## WSSe, sheet
DFT-PBEsol results
remark: doubtful
valence band maximum below the vacuum level: 5.82 eV

## (110) orthorhombic ordered Ge₀.₂₅Si₀.₇₅ surface in Cmcm, H-terminated 6.3 Å slab
DFT-PBE results
valence band maximum below the vacuum level: 4.81 eV

## (010) monoclinic AlBN₂ surface in Cm, 4.0 Å slab
HSE06@PBE results
valence band maximum below the vacuum level: 5.68 eV

## InGaAs2 in P3m1, (11-20) surface, 4.2 Å film
r2SCAN+D3(BJ) results
valence band maximum below the vacuum level: 5.68 eV

## (001) rock-salt caesium chloride surface in Fm3̄m, 10.4 Å slab
r2SCAN+D3(BJ) results
valence band maximum below the vacuum level: 6.11 eV
experimental value: CsCl (Pm-3m): ionisation energy 7.71 eV (photoelectric threshold)

## 3R-moly disulfide in R3m, sheet, N = 3 layers
r2SCAN+rVV10 results
remark: doubtful
valence band maximum below the vacuum level: 5.63 eV
experimental value: MoS2 (2H monolayer, P63/mmc): ionisation energy 6.02 eV (monolayer, UPS)

## hafnium zirconium selenide (HfZr₂Se₆), sheet
r2SCAN+rVV10 results
valence band maximum below the vacuum level: 5.83 eV

## (112̄0) rhombohedral ordered Sr₀.₅Ca₀.₅S₀.₅Te₀.₅ surface in R3m, 6.6 Å slab
DFT-PBE results
valence band maximum below the vacuum level: 4.04 eV

## α-PbF2 in Pnma, (010) surface, 7.7 Å film
PBE0@PBE results
valence band maximum below the vacuum level: 8.05 eV

## tetragonal lead tin selenide (Pb₄SnSe₅) in I4/mmm, (100) face, 8.8 Å slab
DFT-PBE results
valence band maximum below the vacuum level: 4.53 eV

## monoclinic InSe in C2/m, sheet, 2 layers
rev-vdW-DF2 results
valence band maximum below the vacuum level: 5.61 eV

## CaC2 in I4/mmm, (001) surface, 12.7 Å film
DFT-PBEsol results
valence band maximum below the vacuum level: 5.99 eV

## rhombohedral silver gold sulfide (Ag₃AuS₂) in R32, (0001) face, 8.2 Å slab
DFT (LDA) results
valence band maximum below the vacuum level: 6.24 eV

## (0001) trigonal scandium sesquioxide surface in P3̄m1, 16.6 Å slab
DFT-HSE06 results
valence band maximum below the vacuum level: 7.97 eV

## (112̄0) rhombohedral Hg₂AsI surface in R3m, 8.9 Å slab
DFT-r2SCAN results
valence band maximum below the vacuum level: 5.28 eV

## baddeleyite-type TiO2 in P21/c, (001) surface, 7.5 Å film
WC results
valence band maximum below the vacuum level: 7.57 eV
experimental value: TiO2 (P42/mnm): ionisation energy 7.36 eV (single crystal, (001) face, photoelectron spectroscopy)